[WC] CsKAu2Cl8 (C2, no. 5), [010]–[001] shear strain: +1.5% (remark: doubtful): CBM effective mass = 7.09 m_e
[GGA-PBEsol] Cd2SSe (P3m1), +3.38% shear strain between [11-20] and [1-100]: CBM effective mass = 0.08 m_e
[DFT-LDA] MoP (P-6m2), +2% biaxial strain in the (11-20) plane: calculated bandgap = 0.00 eV [expt.: unstrained MoP (P-6m2): band gap = 0 eV (a metal, no gap)]
[GGA-PBEsol] lanthanum diselenide (LaSe2) (Pma2, no. 28): formation energy from the elements = -1.79 eV/atom
[BEEF-vdW] HfZrTi2Pd2 (I4/mmm, no. 139), I4/mmm ordering, 80% unlike pairs: D(E) averaged from about 0.4 eV below to about 0.4 eV above E_F = 0.790 states/eV per atom
[rev-vdW-DF2] Zr3Nb2Se10 (C2/m): volume per atom = 23.5 Å3/atom
[SevenNet-l3i5 (machine-learned potential)] Ag8Co (I4/mmm, no. 139) (remark: not the ground state): bulk modulus = 110 GPa
[r2SCAN+D3(BJ)] TiPtSe2Te2 (P3m1, no. 156), uniaxial strain ε = -1.5% along [1-100]: volume per atom = 24.5 Å3/atom
[r2SCAN+D3(BJ)] Y3InTe6 (R3m, no. 160): formation energy from the elements = -1.31 eV/atom
[GGA-PBEsol] Ir2HgGa (P4/mmm, no. 123): calculated bandgap = 0.00 eV
[r²SCAN] Ti6Cd2P (P-62m, no. 189): volume per atom = 17.4 Å3/atom
[SevenNet-l3i5 (machine-learned potential)] Zr5In2Sn (I4/mmm, no. 139): volume per atom = 22.4 Å3/atom